First-principles data

When AlBN2 (space group P-4m2) (+1% biaxial strain in the (100) plane) is calculated with PBEsol+D3, the E(ε) − E(0) is 3.312 meV per atom and the mean biaxial stress (tension positive) is 6.551 GPa.
When an ultrathin sheet of SiS2 (fixed GeS2 cell) is calculated with revPBE+D3(BJ), the E_vac − E_CBM is 3.92 eV.
We ran GGA-PBE on monoclinic Ti2SiGe (space group C2/m) (biaxially strained by +1% in the (001) plane) (remark: without LO-TO splitting) and found that its highest Γ-point phonon frequency is 328 cm^-1.
We ran RPBE on orthorhombic intermetallic HfZr (space group Cmmm) (at 4.5 gigapascals) and found that its electronic DOS in a window of about ±0.2 eV centered on the Fermi energy is 1.593 states/eV per atom and its average band velocity magnitude at EF is 3.617 10⁵ m/s.
We ran GGA-PBEsol on orthorhombic intermetallic AuNi3Sn4 (space group Pmma) and found that its volume is 18.1 Å3/atom.
We ran WC on tetragonal intermetallic MnFe2Al (space group I4/mmm) and found that its highest spin moment of any atom is 2.122 μB.
In the lab, CsCuBr3 (C2221) shows a = 7.666, b = 12.776, c = 12.653 Å (diffraction, on the paper's own axes). When orthorhombic CsCuBr3 (cesium copper bromide) (space group C222_1) (biaxially strained by -0.5% in the (010) plane) is calculated with r²SCAN, the unit-cell edge length a is 7.660 Å, the unit-cell parameter b is 12.87 Å, the c is 12.65 Å, the crystallographic density Dx is 4.647 g/cm^3, the mean nearest-neighbour (NN) spacing is 2.666 Å and the minimum distance from Cu to its nearest neighbors is 2.371 Å.
We ran PET-OMAD-S (machine-learned potential) on trigonal Hg3STe2 (space group P3m1) (under uniaxial strain of +1.5% in the [0001] direction, other dimensions fixed) and found that its lowest ω_opt(Γ) (< 0 if imaginary) is 16.24 cm^-1.
We ran MACE-MPA-0 (machine-learned potential) on Sc4VN5 (space group R-3m) and found that its elastic stiffness constant C44 is 142.3 GPa, its νH is 0.214, its longitudinal wave speed cL in a polycrystal is 9.466 km s⁻¹, its transverse sound velocity vt of the polycrystalline aggregate is 5.711 km s⁻¹ and its θD from the mean sound velocity is 850.3 K.
We ran GGA-PBE on an ultrathin sheet of NbS2 (niobium sulfide) and found that its lowest ω_opt(Γ) (< 0 if imaginary) is 206.1 cm^-1.
When monoclinic Pt3CoB4 (platinum cobalt boride) (space group Pm) is calculated with GGA-PBEsol, the electronic DOS in a window of about ±0.2 eV centered on the Fermi energy is 0.243 states/eV per atom.
We ran PBEsol+D3 on CdI2-type MgBr2 (space group P-3m1) and found that its volume is 25.8 Å3/atom.